Calculated properties

We ran PET-OMAD-S+D3(BJ) (machine-learned potential) on triclinic HfSe$_{2}$Cl$_{2}$ (space group No. 2) and found that its volume is 22.9 Å³ per atom. In experiments on unstrained In2O3 (R-3c), the volume is 12.61 Å³/atom (diffraction). When Rh2O3(II)-type indium oxide (-3% (010) biaxial strain) is calculated with HSE06, the volume is 11.8 Å³ per atom. We ran PET-MAD-S 1.6 (machine-learned potential) on stannite CuZn$_{2}$InS$_{4}$ and found that its volume is 20.4 Å³ per atom. When hexagonal YFCl$_{2}$ (space group No. 194) is calculated with PET-MAD-S 1.6+D3(BJ) (machine-learned potential) (remark: without LO-TO splitting), the highest zone-center phonon frequency is 397 cm⁻¹.